First-principles data

PBEsol run on rhombohedral GaAl4P4Sb (#160) finished: elastic Debye temperature = 414.8 K
HSE06 run on rhombohedral MoCl3 (#167) finished: volume = 22.9 Å³ per atom; vs lab value: MoCl3 (C2/c): volume 22.32 Å³/atom (diffraction)
r2SCAN run on trigonal TiNb3C2P2 (#156) finished: density = 6.406 g/cm³, mean distance to the nearest neighbour = 2.294 Å, lattice constant a = 3.276 Å, lattice constant c = 11.51 Å, mean distance from the Nb site to its 3 nearest neighbours = 2.228 Å
r2SCAN run on tetragonal LaPtZnAl2 (#107), cell parameters taken from SrPtZnAl2 finished: density of states within about 0.2 eV of the Fermi level = 0.540 states/eV per atom, Drude plasma energy (mean over directions) = 4.728 eV, Drude plasma energy (in the basal plane) = 5.083 eV, Drude plasma energy (along c) = 3.921 eV, resistivity times mean free path, ρλ (mean over directions) = 13.60 10⁻¹⁶ Ω m², resistivity times mean free path, ρλ (in the basal plane) = 11.59 10⁻¹⁶ Ω m²
rVV10 run on GaCl2I (C2/m) finished: lowest optical phonon at the zone centre (negative if imaginary) = 36.56 cm⁻¹
PBEsol+U run on orthorhombic MgNiO2 (#47), -3% axial strain in the [001] direction finished: magnetic moment = 0.00 μB per atom
PET-OMat-S (machine-learned potential) run on rhombohedral Al4BAs5 (#160) finished: volume = 21.7 Å³ per atom
r2SCAN run on tetragonal PtPdSi4 (#123), at p = 10 GPa finished: lowest optical phonon at the zone centre (negative if imaginary) = 84.60 cm⁻¹